Computed values

HSE06 run on intermetallic SrCu [Pnma], Va_Cu⁰ (site 1 of 2), 32-atom cell finished: D(E) averaged from about 0.4 eV below to about 0.4 eV above EF = 0.491 states/eV per atom
PBEsol run on barium lead selenide BaPb4Se5 [Immm], (0 1 0) surface, 9.3 Å film finished: ionization potential = 4.4 eV
r²SCAN run on intermetallic MgLa4Cu [P4/mmm], (1 1 0) surface, 10.4 Å film finished: mean NN distance = 3.182 Å, film thickness t from the outermost nuclear positions = 8.174 Å, smallest interatomic separation = 2.963 Å
WC run on HfAsO4F [C2/m], As_i⁰, 28-atom cell, from the pure elements (remark: doubtful: it includes the strain energy of another functional's geometry) finished: defect formation energy = 1.3 eV
GW (G0W0@PBEsol) run on Sn5GeSi6N16 [P1] finished: computed Eg = 3.0 eV
PBEsol run on TlSe-type In0.5Ga0.5Te, gallium-site vanadium, 1 in 8 finished: net spin magnetic moment per cell = 2 μB, largest single-site spin moment (m_max) = 1.891 μB
r²SCAN run on barium lanthanum titanium oxide Ba3LaTi4O12 [P4/mmm], Hf_Ba (site 2 of 3), 1 in 6 finished: D(E) averaged from about 0.4 eV below to about 0.4 eV above EF = 0.338 states/eV per atom
PBEsol+SOC run on MnFeGe [Pmmn], (010) surface, 7.5 Å film finished: net magnetization = 1.9 μ_B/atom
TASK run on L11 PtCu [R-3m], Fe_Cu, 1 in 16 finished: D(E) averaged from about 0.4 eV below to about 0.4 eV above EF = 0.460 states/eV per atom, spin polarization near EF = -12.84 %, net spin magnetic moment per cell = 4.152 μB, largest single-site spin moment (m_max) = 3.608 μB
PBEsol run on platinum copper germanide Pt2Cu5Ge [Pbam], Cu_Pt⁰, 32-atom cell finished: D(E) averaged from about 0.4 eV below to about 0.4 eV above EF = 0.340 states/eV per atom
r²SCAN+D3(BJ) run on HfTaCN [P3m1], (11-20) surface, 6.2 Å film finished: computed Eg = 0.0 eV
r²SCANh run on ordered ZnSe0.5Te0.5 [Cm], S_Te (site 2 of 3), 1 in 9 finished: computed max. energy gap near EF = 1.998 eV, computed ε(lowest unoccupied) − ε(highest occupied) = 1.998 eV [expt.: undoped ZnSe0.5Te0.5 (alloy, F-43m): band gap = 2.12 eV]
r²SCAN run on yttrium germanide Y5Ge3 [Fmmm], C_i⁰, 32-atom cell, Y-rich finished: defect formation energy = 0.3 eV
r²SCAN run on intermetallic ZrFe2Zn20 [Fd-3m] finished: D(E) averaged from about 0.4 eV below to about 0.4 eV above EF = 0.294 states/eV per atom, G_VRH = 68.63 GPa, modulus of elasticity (Hill average) = 171.7 GPa, elastic constant C11 = 199.9 GPa, elastic constant C12 = 72.44 GPa, elastic constant C44 = 72.12 GPa
rev-vdW-DF2 run on Hf4C2SiGe [P-6m2] finished: D(E) averaged from about 0.2 eV below to about 0.2 eV above EF = 0.336 states/eV per atom
rev-vdW-DF2 run on NbMoSe2Te2 [Cm], two-dimensional structure, 2 layers finished: cleavage energy Ecl = 0.5 J m⁻²
r²SCAN run on beta-magnesium molybdate, Ru_Mg (site 1 of 2), 1 in 4 finished: cell length a = 10.21 Å, lattice constant b = 9.230 Å, c = 7.082 Å, average bond length at the dopant site (6 nearest neighbors) = 2.069 Å, per-atom volume change ΔV/V0 = -0.833 %
r²SCAN run on rubidium silver arsenide Rb5AgAs2 [R-3m], (11-20) surface, 8.9 Å film finished: surface energy γ = 0.4 J m⁻²
PET-OMat-S (machine-learned potential) run on niobium manganese arsenide NbMnAs [P-62m] (remark: not the ground state) finished: mean atomic volume = 15 A^3/atom
HSE06 run on HfIr2Zn [Fm-3m], Li substituting for Zn, 1 in 8 (remark: doubtful) finished: D(E) averaged from about 0.4 eV below to about 0.4 eV above EF = 0.134 states/eV per atom
HSE12 run on intermetallic Y2Au2Bi [P4/mbm], (1 0 0) surface, 3.9 Å film finished: vacuum work function = 4.0 eV
PBEsol run on CaMgSi2P4 [I-4], (100) surface, 12.6 Å film finished: mean NN distance = 2.329 Å, film thickness t from the outermost nuclear positions = 12.40 Å, smallest interatomic separation = 2.163 Å
HSEsol run on BiAsSe [Pnma] finished: D(E) averaged from about 0.4 eV below to about 0.4 eV above EF = 0.046 states/eV per atom
HSE06 run on titanium tungsten carbide Ti2W2C3 [R3m], Va_C⁰ (next to 6 W), 28-atom cell (remark: doubtful: the average over energy may be far from the value at the Fermi level itself, and can even change the other way) finished: D(E) averaged from about 0.4 eV below to about 0.4 eV above EF = 0.290 states/eV per atom
LDA run on VTaCSe2 [P3m1], two-dimensional structure, 1 layer (remark: doubtful: it includes the strain energy of another functional's geometry) finished: E_form = -0.7 eV per atom
r²SCAN run on vanadium gold sulfide V2AuS4 [Imm2], (1 0 0) surface, 6.3 Å film finished: D(E) averaged from about 0.2 eV below to about 0.2 eV above EF = 0.265 states/eV per atom
r²SCAN run on Ba2BiSbO6 [R-3] finished: mean atomic volume = 16 A^3/atom [expt.: volume = 15.66 Å³/atom (diffraction)]
r²SCAN run on intermetallic LaYCu2 [P4/mmm], Va_La⁰, 32-atom cell finished: D(E) averaged from about 0.4 eV below to about 0.4 eV above EF = 0.736 states/eV per atom
AM05 run on intermetallic Fe2RhAu [I4/mmm] finished: D(E) averaged from about 0.2 eV below to about 0.2 eV above EF = 0.691 states/eV per atom, mean Fermi velocity ⟨vF⟩ = 4.024 10⁵ m/s, spin polarization near EF = -41.74 %, largest single-site spin moment (m_max) = 2.834 μB
LDA (VWN) run on intermetallic Pd3Cu [P63/mmc] finished: D(E) averaged from about 0.2 eV below to about 0.2 eV above EF = 1.170 states/eV per atom
r²SCAN run on titanium platinum silicide Ti3Pt4Si4 [C2/m], Va_Si⁰ (next to 2 Pt, 1 Si and 6 Ti), 33-atom cell finished: mean radial displacement of the defect's first coordination shell (positive outward) = -0.180 Å, maximum host-atom displacement = 0.909 Å
HSE06 run on In2S3 [P21/m] finished: computed Eg = 2.2 eV [expt.: In2S3 (β, I41/amd): band gap = 2.0 eV]